Computed values

* SiC (P-6m2): GFN1-xTB (tight binding) (remark: doubtful) hole conductivity effective mass (directional harmonic mean) 1.716 mₑ; vs observed: SiC (α, hexagonal, P63mc): hole mass = 1 m_e
* Cd<sub>4</sub>SrBaAs<sub>4</sub> (P-3m1), SL with (m, n) = (1, 1): GLLB-SC hole conductivity effective mass (directional harmonic mean) 0.120 mₑ
* MgGeAsP (I2<sub>1</sub>2<sub>1</sub>2<sub>1</sub>), SL with (m, n) = (1, 1): GLLB-SC hole conductivity effective mass (directional harmonic mean) 0.270 mₑ
* ZrHfCl<sub>8</sub> (P2), SL with (m, n) = (1, 1): vdW-DF-cx (remark: doubtful) hole conductivity effective mass (directional harmonic mean) 2.829 mₑ
* WS2 (P63/mmc): PBE+D3(BJ) hole conductivity effective mass (directional harmonic mean) 0.632 mₑ, highest phonon frequency at q = 0 for the cell used in the calculation 438.1 cm^-1; vs observed: WS2 (single layer, P63/mmc): hole mass = 0.4 m_e (monolayer, film, 110 K, ARPES)
* SbAsS<sub>2</sub>I<sub>2</sub> (P2<sub>1</sub>/m), SL with (m, n) = (4, 4): r2SCAN+D3(BJ) (remark: doubtful) hole conductivity effective mass (directional harmonic mean) 0.625 mₑ
* Lu<sub>2</sub>ScLaO<sub>6</sub> (P3m1), SL with (m, n) = (1, 1): PBE hole conductivity effective mass (directional harmonic mean) 1.367 mₑ
* NbTaSc<sub>2</sub>O<sub>8</sub> (P2), SL with (m, n) = (1, 1): PBE (remark: doubtful) hole conductivity effective mass (directional harmonic mean) 2.526 mₑ
* GaBIn<sub>2</sub>P<sub>4</sub> (P-4m2), SL with (m, n) = (3, 3): PBE hole conductivity effective mass (directional harmonic mean) 0.171 mₑ
* TiZrHf<sub>2</sub>O<sub>8</sub> (P-4m2), SL with (m, n) = (2, 2): PBEsol (remark: doubtful) hole conductivity effective mass (directional harmonic mean) 1.885 mₑ
* Sr<sub>4</sub>As<sub>2</sub>O (I4/mmm): r2SCAN hole conductivity effective mass (directional harmonic mean) 0.428 mₑ
* NbTaY<sub>2</sub>O<sub>8</sub> (P-4m2), SL with (m, n) = (1, 1): PBE hole conductivity effective mass (directional harmonic mean) 2.872 mₑ
* SnSiO<sub>4</sub> (F-43m): PBEsol (remark: doubtful) hole conductivity effective mass (directional harmonic mean) 2.526 mₑ
* ScInB2N4 (P3m1), 2 + 2 superlattice: PBE hole conductivity effective mass (directional harmonic mean) 0.791 mₑ
* Mo<sub>2</sub>SSe<sub>3</sub> (P3m1): r2SCAN+rVV10 hole conductivity effective mass (directional harmonic mean) 0.832 mₑ
* Zn<sub>2</sub>CdMgS<sub>4</sub> (P3m1), SL with (m, n) = (2, 2): PBEsol hole conductivity effective mass (directional harmonic mean) 0.564 mₑ
* CaBrCl (P2/m), 1 + 1 superlattice: r2SCAN hole conductivity effective mass (directional harmonic mean) 2.253 mₑ
* LaAl<sub>2</sub>SbO<sub>6</sub> (P4/mmm), SL with (m, n) = (1, 1): PBEsol+D3(BJ) (remark: doubtful) hole conductivity effective mass (directional harmonic mean) 1.106 mₑ
* Mo2S3Se (P3m1): LDA hole conductivity effective mass (directional harmonic mean) 0.785 mₑ
* Sn<sub>2</sub>SiGeC<sub>4</sub> (P3m1), SL with (m, n) = (3, 3): PBE hole conductivity effective mass (directional harmonic mean) 0.433 mₑ
* TaN (I4<sub>1</sub>md): PBE hole conductivity effective mass (directional harmonic mean) 0.178 mₑ
* In<sub>2</sub>AgNaSe<sub>4</sub> (Pc), SL with (m, n) = (2, 2): LDA hole conductivity effective mass (directional harmonic mean) 0.199 mₑ
* GaAlAs2 (Cm): PBE hole conductivity effective mass (directional harmonic mean) 0.169 mₑ
* K<sub>4</sub>Cl<sub>2</sub>IBr (P2/m), SL with (m, n) = (1, 1): LDA (remark: doubtful) hole conductivity effective mass (directional harmonic mean) 1.186 mₑ
* InAlN<sub>2</sub> (Cm): PBE hole conductivity effective mass (directional harmonic mean) 0.370 mₑ
* ZnCdSeS (Pmm2), SL with (m, n) = (1, 1): revPBE hole conductivity effective mass (directional harmonic mean) 0.261 mₑ
* TlMgH<sub>3</sub> (Pm-3m): PBE hole conductivity effective mass (directional harmonic mean) 0.411 mₑ
* AlGaAsP (P-4m2), SL with (m, n) = (2, 2): GLLB-SC hole conductivity effective mass (directional harmonic mean) 0.265 mₑ
* Zr<sub>2</sub>GeSiO<sub>8</sub> (I-4): PBE (remark: doubtful) hole conductivity effective mass (directional harmonic mean) 1.579 mₑ
* Th<sub>2</sub>N<sub>2</sub>BrCl (P4mm), SL with (m, n) = (1, 1): LDA (remark: doubtful) hole conductivity effective mass (directional harmonic mean) 1.050 mₑ
* Ga3PAs2 (I-4m2): PBE hole conductivity effective mass (directional harmonic mean) 0.092 mₑ
* ZnCd2SeSTe (No. 31), 2:2 superlattice: PBE (remark: doubtful) hole conductivity effective mass (directional harmonic mean) 0.162 mₑ